Calculated properties

With PET-OMat-S (machine-learned potential), we obtain for ScBr₂I [P6₃/mmc] (remark: without LO-TO splitting) an ω_max(Γ) of 295 1/cm. Calculations on CsPbBr₃ [R-3c] (-3% biaxial strain in the (0001) plane) with LDA (remark: without LO-TO splitting) yield an ω_max(Γ) of 176 1/cm. With r2SCAN, we obtain for HfZrMoRh [P4mm] (at 9 GPa) (remark: without LO-TO splitting) an ω_max(Γ) of 231 1/cm. Calculations on Ti₆N₂O [P-31m] with SevenNet-0 (machine-learned potential) (remark: without LO-TO splitting) yield an ω_max(Γ) of 411 1/cm. Calculations on IrRhZnAl [F-43m] (-2.4% biaxial strain in the (110) plane, other dimensions held) with r2SCAN (remark: without LO-TO splitting) yield an ω_max(Γ) of 358 1/cm. With HSE06, we obtain for InGa₂Se₂ [R3m] (remark: without LO-TO splitting) an ω_max(Γ) of 188 1/cm. With MACE-MPA-0 (machine-learned potential), we obtain for ZrCo2P2 [P-3m1] (+2% uniaxial strain along [11-20]) (remark: without LO-TO splitting) an ω_max(Γ) of 371 1/cm. Calculations on SrAgZn₂Ga [Imm2] with PET-OMAD-S (machine-learned potential) (remark: without LO-TO splitting) yield an ω_max(Γ) of 186 1/cm. Calculations on VFeRhPt [Pmmm] (+1% uniaxial strain along [001], other dimensions held) with r2SCAN (remark: doubtful; without LO-TO splitting) yield an ω_max(Γ) of 215 1/cm. In the lab, unstrained GaTe (monoclinic layered, C2/m) shows a highest zone-centre phonon of 283 cm⁻¹ (single crystal, 300 K, micro-Raman). With PBEsol, we obtain for rock-salt GaTe [Fm-3m] (+4.5% shear strain between [001] and [110]) (remark: without LO-TO splitting) an ω_max(Γ) of 95 1/cm. Calculations on Sr₃AlO [Pm-3m] with SevenNet-l3i5 (machine-learned potential) (remark: without LO-TO splitting) yield an ω_max(Γ) of 240 1/cm. Calculations on Y₂ZnAl [Amm2] with PBEsol (remark: without LO-TO splitting) yield an ω_max(Γ) of 282 1/cm. With PET-OMat-S (machine-learned potential), we obtain for Pb₇SnSe₈ [P4/mmm] (remark: without LO-TO splitting) an ω_max(Γ) of 131 1/cm. With PBEsol+U, we obtain for SrCrF₆ [P312] (remark: without LO-TO splitting) an ω_max(Γ) of 605 1/cm. With MACE-MPA-0 (machine-learned potential), we obtain for ordered Mg₂Si₀.₅Ge₀.₅O₄ [F-43m] (remark: without LO-TO splitting) an ω_max(Γ) of 745 1/cm. With PBEsol, we obtain for Au₂HfCl₂Br₄ [C2/m] (on the lattice of Tl2HfCl2Br4) (remark: without LO-TO splitting) an ω_max(Γ) of 264 1/cm. Calculations on Fe2Pd3Au [P4/mmm] with r2SCAN (remark: without LO-TO splitting) yield an ω_max(Γ) of 250 1/cm. In experiments on unstrained MgTe (phase not stated), the zone-centre TO phonon is 235 cm⁻¹ (300 K, Raman spectroscopy). With r2SCAN, we obtain for MgTe [F-43m] (+1% uniaxial strain along [001]) (remark: without LO-TO splitting) an ω_max(Γ) of 239 1/cm. With SOGGA, we obtain for PbSnSSe [P2/m] (+1.6% biaxial strain in the (010) plane) (remark: without LO-TO splitting) an ω_max(Γ) of 203 1/cm. With PET-OMAD-S (machine-learned potential), we obtain for Si₃CGe₂ [I-4m2] (-1.2% uniaxial strain along [110]) (remark: without LO-TO splitting) an ω_max(Γ) of 577 1/cm. With Tersoff (force field), we obtain for ordered Si₀.₃Ge₀.₇ [R3m] (-2% biaxial strain in the (0001) plane) (remark: without LO-TO splitting) an ω_max(Γ) of 522 1/cm. Calculations on Cs4Ca2Te3S [Cm] (+4.5% shear strain between [001] and [010]) with PBEsol (remark: without LO-TO splitting) yield an ω_max(Γ) of 278 1/cm. With r2SCAN, we obtain for Ag2PbBr4 [C2/m] (remark: without LO-TO splitting) an ω_max(Γ) of 153 1/cm. Calculations on hexagonal Ge₂Bi₂Te₅ with rVV10 (remark: without LO-TO splitting) yield an ω_max(Γ) of 145 1/cm. With PET-OMat-S (machine-learned potential), we obtain for Sn₃MgSSe₃ [R3m] (remark: without LO-TO splitting) an ω_max(Γ) of 242 1/cm. Calculations on Cs₂AuAlH₆ [Cm] (on the lattice of Cs2AuGaH6) with PET-OMat-S (machine-learned potential) (remark: doubtful: it relaxed to a cell whose proportions differ from the given one's by over 8%; without LO-TO splitting) yield an ω_max(Γ) of 2023 1/cm. Calculations on BaNb₂O₆ [C2/m] (-2.4% uniaxial strain along [001], other dimensions held) with r2SCAN (remark: without LO-TO splitting) yield an ω_max(Γ) of 858 1/cm. With EAM (force field), we obtain for TaMo₄ [I4/m] (+3.6% biaxial strain in the (001) plane) (remark: without LO-TO splitting) an ω_max(Γ) of 219 1/cm. Calculations on montroydite (HgO) [Pnma] (+2% biaxial strain in the (001) plane) with r2SCAN+D3(BJ) (remark: without LO-TO splitting) yield an ω_max(Γ) of 600 1/cm. With PET-MAD-S 1.6 (machine-learned potential), we obtain for ZrNbCSn [P-3m1] (remark: without LO-TO splitting) an ω_max(Γ) of 555 1/cm. Calculations on ordered Mg₀.₂Zn₀.₈S₀.₆Se₀.₄ [R3m] (+3.6% uniaxial strain along [1-100]) with r2SCAN (remark: without LO-TO splitting) yield an ω_max(Γ) of 380 1/cm. Calculations on LiZn₂ScSe₄ [I-42m] with HISS (remark: without LO-TO splitting) yield an ω_max(Γ) of 354 1/cm.